{"formula": "rutile FeF2", "sg": "P42/mnm", "xc": "PBE", "largest atomic spin magnetic moment [Bohr magnetons]": 3.313, "measured": "ordered moment 4.05 μB (rutile, powder, for Fe, neutron diffraction)"}
{"formula": "Cr4GaSiC2", "sg": "P-6m2", "xc": "PBEsol", "V/N [Å³/atom]": 10.5}
{"formula": "monoclinic CaCr₂F₁₀", "sg": "C2", "xc": "PBE+U", "magnetization M [μB per atom]": 0.00}
{"formula": "trigonal Sr₃GeSe", "sg": "P3m1", "xc": "PBEsol", "formation energy per atom [eV per atom]": -0.99}
{"formula": "orthorhombic PbSi₂Ge₃", "sg": "C222", "xc": "MACE-MPA-0 (machine-learned potential)", "formation energy per atom [eV per atom]": 0.17}
{"formula": "GeSi2", "sg": "C2/c", "xc": "mBJ", "remark": "doubtful", "conduction-band effective mass [m_0]": 0.32}
{"formula": "tetragonal hafnium germanate", "sg": "P4̄m2", "xc": "GW (G₀W₀@LDA)", "computed min. direct gap [eV]": 2.122}
{"formula": "AuAlS3", "sg": "Cc", "xc": "PET-MAD-S 1.6 (machine-learned potential)", "minimum optical phonon frequency ω_min at the Γ point (imaginary modes negative) [cm-1]": 82.00}